DFT results

According to optB88-vdW, SrLaAgSe3 in C2/m (+1.5% biaxial strain in the (010) plane) has a calculated direct gap E_g,dir of 0.937 eV.

According to DFT (PBEsol), monoclinic B4 Fe3 Mn1 in C2/m has a magnetic moment of 0.65 μ_B/atom.

At the DFT (r2SCAN) level, Sc2RuCu in Fm-3m shows a theoretical density of 6.392 g/cm³, an average nearest-neighbor distance of 2.780 Å, a lattice parameter along the a axis of 6.419 Å and an average of the 8 shortest interatomic distances from the Ru site of 2.780 Å.

At the DFT (r2SCAN) level, tetragonal Ag3 Bi1 Se4 in I-42m (+1.2% equibiaxial strain in (001)) shows a V/N of 28.4 Å3/atom.

At the DFT (PBEsol) level, rhombohedral C5 Ti2 W1 Zr2 in R3m (R3m-type order, 12% pairs of dissimilar atoms) shows a transverse elastic wave velocity in the polycrystal of 4.966 km/s and an elastic Debye temperature θ_D of 734.4 K.

According to PBEsol+DMFT, monoclinic Mn1 S3 Se3 Sn2 in Cm (+1.5% equibiaxial strain in (001)) has a highest long-lived on-site d-electron moment in the paramagnetic (PM) phase of 3.441 Bohr magnetons and a largest instantaneous d-electron local moment of 3.644 Bohr magnetons.

At the hybrid DFT (HSE06) level, monoclinic Re1 S10 Ta4 in Cm (remark: doubtful: it includes the strain energy of another functional's geometry) shows a formation enthalpy of -1.10 eV per atom.

At the N12-SX level, trigonal Al4 In2 P5 Sb1 in P3m1 (+0.5% equibiaxial strain in (10-10)) shows a calculated energy band gap of 0.99 eV.

At the r2SCAN+D3(BJ) level, tetragonal Cu1 H4 N1 Te4 W1 in I-4 (remark: doubtful) shows a conduction-band effective mass of 0.78 m_e.

According to DFT (r2SCAN), MgZnSn2O6 in R3 (on the lattice of ZnCdSn2O6) has a conduction-band effective mass of 0.24 m_e.

At the DFT (r2SCAN) level, AuNi4In in Cmmm shows a theoretical density of 11.59 g/cm³, an average nearest-neighbor distance of 2.490 Å, a lattice parameter along the a axis of 3.983 Å, a unit cell dimension b of 9.895 Å, a c-axis length of 3.974 Å and an average of the 12 shortest interatomic distances from the Ni site of 2.633 Å.

At the DD-RSH-CAM level, rhombohedral Ba1 Ca1 O12 Sn2 Sr2 Ti2 in R3m shows a calculated direct gap E_g,dir of 5.371 eV.

According to PET-OMAD-S (machine-learned potential), monoclinic Ag2 As1 S3 Se1 Zn1 in Cm (Cm-type order, 50% pairs of dissimilar atoms) has a V/N of 22.3 Å3/atom.

According to TM, triclinic I4 Li1 Y1 in P-1 (remark: doubtful: it includes the strain energy of another functional's geometry) has a formation enthalpy of -1.61 eV per atom.

According to DFT (r2SCAN), ZrTi6Sn4 in R-3m (+1% biaxial strain in the (0001) plane) has a lattice parameter along the a axis of 5.762 Å, a c-axis length of 22.45 Å, a theoretical density of 6.583 g/cm³, an average nearest-neighbor distance of 2.826 Å, a shortest Ti–neighbor distance in the first coordination shell of 2.804 Å and a longest Ti bond length in the first coordination shell of 3.147 Å.

At the DFT (PBEsol) level, cubic Na2Se (sodium selenide) in Pn-3m shows a V/N of 40.3 Å3/atom. When Na2Se (Fm-3m) is measured, the volume is 26.31 Å³/atom (diffraction).